DFT-PBEsol predicts that Ca5SrP3At3 (Cm) (external pressure of 3 GPa) has a cell volume per atom of 28.3 Å^3/atom.
TASK predicts that Re3S4SeTe (Cm) has a N(E) within ~0.4 eV of EF of 0.335 states/eV per atom.
DFT (r2SCAN) gives In2O3 (Pbcn) (+1.5% uniaxial strain along [010], other dimensions held) an average nearest-neighbor distance ⟨dNN⟩ of 2.151 angstrom, a minimum first-shell coordination distance d_min of O of 2.143 angstrom and a distance from O to its farthest first-shell neighbor of 2.295 angstrom.
vdW-DF2 gives In2SbBi (I-42d) a cell volume per atom of 42.1 Å^3/atom.
PBEsol+SOC predicts that CdAuLaGe2 (I-4m2) (remark: doubtful: it includes the strain energy of another functional's geometry) has an enthalpy of formation of -0.53 eV atom⁻¹.
DFT-PBEsol gives PbZr2Ba3O9 (P-3m1) ((0001) plane strained biaxially by -2.25%, remaining dimensions unchanged) a softest optical mode frequency at q = 0 (negative if unstable) of -39.88 cm-1, a mean electronic dielectric constant ε∞ of 5.019, a directionally averaged long-wavelength refractive index of 2.240 and a Δn (ne − no) of 0.014.
DFT-PBEsol gives Au3Pt2Sr (P6/mmm) a bulk modulus of 137 GPa.
optB86b-vdW gives Al3Ca2 (Fdd2) an enthalpy of formation of -0.30 eV atom⁻¹.
GFN1-xTB (tight binding) predicts that CTiV (P-3m1) (periodic 2/2 multilayer) has a cell volume per atom of 11.5 Å^3/atom.
PET-OMat-S (machine-learned potential) gives Hf5Cr (Cmmm) a bulk modulus of 103 GPa.
DFT-PBEsol gives BaSrCa2S8 (P2) an enthalpy of formation of -1.41 eV atom⁻¹.
PET-OMAD-S (machine-learned potential) predicts that NaKSbH (P3m1) has a cell volume per atom of 27.9 Å^3/atom.
Stillinger-Weber (force field) gives Hg6S3Se2Te (P31m) a cell volume per atom of 27.4 Å^3/atom.
MACE-MPA-0 (machine-learned potential) predicts that CsSnCl3 (I4/mcm) (on the lattice of CsSnBr3) has a softest optical mode frequency at q = 0 (negative if unstable) of -136.9 cm-1.
Measurements on unstrained ReO3 (Pm-3m) find a resistivity of 6.95 μΩ cm (300 K). DFT-PBEsol predicts that cubic ReO3 (Pm-3m) (+0.5% uniaxial strain along [111]) has a resistivity ρ at 300 K of 5.2 μΩ cm.
Measurements on CdS (F-43m) find a highest zone-centre phonon of 246 cm⁻¹ (film, 4.1 nm, 100 K, in situ resonant Raman). optB86b-vdW gives hexagonal cadmium monosulfide ([1-100] axis strained uniaxially by -0.75%) (remark: without LO-TO splitting) a highest phonon wavenumber at q = 0 (without LO–TO splitting) of 291 cm-1.